Computed values

Q: What does HLE17 give for LaGaO3 (space group Pm-3m)?
A: The 50th-percentile optical transition energy is 7.671 eV.

Task: estimate the WC result for CaWF6 (space group No. 225).
Answer: DOS within ~0.2 eV of EF 1.846 states/eV per atom

Task: estimate the N12 result for NiCuAl2 (space group No. 67) (lattice fixed to that of IrCuAl2).
Answer: calculated band gap Eg 0.00 eV

Task: estimate the r²SCAN+D3(BJ) result for MnPtO4 (space group C2/m).
Answer: average Pt-site bond length (6 nearest neighbors) 2.020 angstrom

Task: estimate the v2-sregTM result for LiSmS2 (space group No. 227).
Answer: magnetization M 1.25 μB/atom

Task: estimate the r2SCAN result for MgV2O4 (space group No. 63) (remark: not the ground state; doubtful).
Answer: atomic volume 9.6 Å^3/atom
Experimentally, MgV2O4 (Fd-3m) has a volume of 10.66 Å³/atom (diffraction).

Q: What does N12 give for Sn2CdHgSe4 (space group No. 10)?
A: The DOS within ~0.2 eV of EF is 0.183 states/eV per atom.

Task: estimate the LAK result for Rb2SbSeCl5 (space group No. 107) (remark: doubtful: it includes the strain energy of another functional's geometry).
Answer: ΔEf -1.41 eV atom⁻¹

Q: What does PBEsol give for Ti5Ta (space group No. 38)?
A: The DOS within ~0.2 eV of EF is 1.402 states/eV per atom.

Task: estimate the r2SCAN result for PbHfO3 (lead hafnate) (space group No. 99) (remark: doubtful).
Answer: calculated band gap Eg 2.70 eV
Experiment gives PbHfO3 (perovskite, Pbam) a band gap of 3.4 eV (optical measurement).

Task: estimate the r2SCAN result for Ba4Al6O12Se (space group No. 217).
Answer: calculated band gap Eg 3.37 eV

Task: estimate the LDA result for Fe2Se3 (iron(III) selenide) (space group No. 148).
Answer: calculated band gap Eg 0.00 eV

Task: estimate the optB86b-vdW result for VW3S7Te (space group No. 156).
Answer: magnetization M 0.07 μB/atom

Q: What does r2SCAN give for V4NiGaC2 (space group P-6m2)?
A: The DOS within ~0.2 eV of EF is 0.574 states/eV per atom.

Task: estimate the r2SCAN result for n = 3 Ruddlesden–Popper Sr4Ti3O10 (at 3 GPa).
Answer: volumetric strain -1.754 %

Q: What does N12 give for Ba3In2Bi4 (space group C2/m)?
A: The calculated band gap Eg is 0.00 eV.